Computed values

According to GFN1-xTB (tight binding), Sn$_{3}$Si$_{5}$ (#15) has an atomic volume of 26 A^3/atom. At the CHGNet 0.3.0 (machine-learned potential) level, rocksalt SnTe shows an atomic volume of 33 A^3/atom. Experimentally, SnTe (Fm-3m) has a volume of 31.55 Å³/atom (diffraction).